DFT results

When barium carbonate [P6₃/mmc] is calculated with MACE-MPA-0 (machine-learned potential), the average volume per atom is 14.6 Å³ per atom. Measurements on BaCO3 (Pnma) find a volume of 15.23 Å³/atom (298 K, diffraction).

When CuKH₂O₂ [C2] (pressurized to 2.5 GPa) is calculated with PW91, the average volume per atom is 12.8 Å³ per atom.

When AlInSe₃ [R32] is calculated with MACE-MPA-0+D3(BJ) (machine-learned potential) (remark: without LO-TO splitting), the ω_max(Γ) is 271 cm-1.

We ran DFT-PBE on AlGa₂ScN₄ [Cmm2] (remark: doubtful) and found that its m_e* is 0.44 m_0.